We ran PBEsol on a sheet of MnBi2Te4 and found that its highest spin moment of any atom is 4.048 Bohr magnetons.

We ran mBJ on wolframite-type manganese molybdate and found that its highest spin moment of any atom is 4.225 Bohr magnetons.

We ran LDA on a neutral S antisite on the Ga site in a sheet of GaS (gallium(II) sulfide) (36-atom host supercell) and found that its highest spin moment of any atom is 0.492 Bohr magnetons.

We ran PBE on a neutral Sc vacancy (site 2 of 2) in monoclinic Sc4YN5 (C2/m, no. 12) (50-atom host supercell) and found that its highest spin moment of any atom is 0.160 Bohr magnetons.

We ran LDA on Si-site Bi in rhombohedral Ag2SiTeO6 (R3, no. 146) (1-in-4 replacement) and found that its highest spin moment of any atom is 0.113 Bohr magnetons.

When the (001) face of monoclinic KMnS2 (C2/c, no. 15) (9.7 Å thick film) is calculated with LDA, the highest spin moment of any atom is 2.791 Bohr magnetons.

When Li2CuMoWO8 (P1) is calculated with PBEsol, the highest spin moment of any atom is 0.582 Bohr magnetons.

When a (10-10)-oriented slab of K2RhF6 (potassium hexafluororhodate(IV)) (approx. thickness 10 Å, Rb instead of the outermost K) is calculated with AM05, the highest spin moment of any atom is 0.644 Bohr magnetons.

We ran HSE06 on I-site Te (site 2 of 2) in beta-bismuth monoiodide (1-in-12 replacement) and found that its highest spin moment of any atom is 0.101 Bohr magnetons.

We ran PBE on the (110) face of tetragonal FeSbO4 (iron(III) antimonate) (I41md, no. 109) (9.4 Å thick film) and found that its highest spin moment of any atom is 2.679 Bohr magnetons.

We ran SCAN on Al-site Sn (4-fold site) in trigonal Al2CS (P3m1, no. 156) (1-in-18 replacement) and found that its highest spin moment of any atom is 0.218 Bohr magnetons.

We ran PBE+D3(BJ) on a two-dimensional crystal of CdCl2-type nickel(II) iodide (1-layer) (remark: not the ground state) and found that its highest spin moment of any atom is 1.232 Bohr magnetons.

We ran HSEsol on Cu4Mn2SiGeS8 (Pm) and found that its highest spin moment of any atom is 4.446 Bohr magnetons.

We ran r2SCAN+D3(BJ) on Al-site Ge (site 2 of 2) in γ-alane (dopant: Ge, 8.33%) and found that its highest spin moment of any atom is 0.164 Bohr magnetons.

We ran r2SCAN on MoPO5 (P4/n) and found that its highest spin moment of any atom is 0.868 Bohr magnetons.

When Ti-site vanadium in tetragonal Li5TiNAs2 (P4/mmm, no. 123) (1-in-4 replacement) is calculated with PBEsol (remark: doubtful), the highest spin moment of any atom is 0.699 Bohr magnetons.

When Cl-site S in orthorhombic KCl (potassium chloride) (Immm, no. 71) (-1% biaxial strain in the (110) plane, 1/16 doping) is calculated with PBEsol (remark: doubtful), the highest spin moment of any atom is 0.750 Bohr magnetons.

When a neutral Hf vacancy (site 2 of 2) in monoclinic ordered Hf0.75Zr0.25O2 (P2/m, no. 10) (24-atom host supercell) is calculated with PBE (remark: doubtful), the highest spin moment of any atom is 0.624 Bohr magnetons.

When a two-dimensional crystal of monoclinic FePS3 (iron phosphorus trisulfide) (C2/m, no. 12) (2-layer) is calculated with LDA, the highest spin moment of any atom is 3.082 Bohr magnetons.

When the (010) face of orthorhombic TiCrO4 (Cmmm, no. 65) (6.5 Å thick film) is calculated with PBE, the highest spin moment of any atom is 2.050 Bohr magnetons.

We ran PBE+D3(BJ) on Au substituting for Cu in tolbachite (CuCl2) (C2/m) (16.7% Au) and found that its highest spin moment of any atom is 0.473 Bohr magnetons.

We ran PBEsol on tetragonal SrCu2B2O6 (I4/mcm, no. 140) (remark: not the ground state) and found that its highest spin moment of any atom is 0.007 Bohr magnetons.

We ran r2SCAN on HfTi2VO8 (Pm) and found that its highest spin moment of any atom is 0.783 Bohr magnetons.

We ran PBEsol on Ge-site vanadium in orthorhombic ordered Ge0.5Si0.5O2 (C2221, no. 20) (1-in-4 replacement) (remark: doubtful) and found that its highest spin moment of any atom is 0.915 Bohr magnetons.

When cubic PtCuNi (F-43m, no. 216) is calculated with rSCAN, the highest spin moment of any atom is 0.779 Bohr magnetons.

We ran B3LYP on a sheet of MnZnCl4 (C2/m) (2 layers) and found that its highest spin moment of any atom is 4.471 Bohr magnetons.

We ran PBEsol on Al-site Ga in A15 V3Al (dopant: Ga, 25%) and found that its highest spin moment of any atom is 0.121 Bohr magnetons.

When cubic Mg2CoO4 (Fd-3m, no. 227) is calculated with PBE, the highest spin moment of any atom is 3.039 Bohr magnetons.

We ran LDA on monoclinic KLiMnO2 (C2/m, no. 12) and found that its highest spin moment of any atom is 4.158 Bohr magnetons.

We ran PBEsol on Zn substituting for Ga in InGaAl2O6 (R3) (1 in 4) and found that its highest spin moment of any atom is 0.095 Bohr magnetons.

When a neutral Pb antisite on the I site (8-fold site) in tetragonal Li4PbSe2I2 (P4/mmm, no. 123) (36-atom host supercell) is calculated with PBE (remark: doubtful), the highest spin moment of any atom is 0.477 Bohr magnetons.

Measurements on Co3Sn2S2 (R-3m) find an ordered moment of 0.269 μB (rhombohedral shandite-type kagome, for Co, 2 K, neutron powder diffraction). We ran PBE+U on shandite-type Co3Sn2S2 (remark: doubtful: the moment doesn't fit the electron count, so bands are partly filled on this k-mesh) and found that its highest spin moment of any atom is 1.547 Bohr magnetons.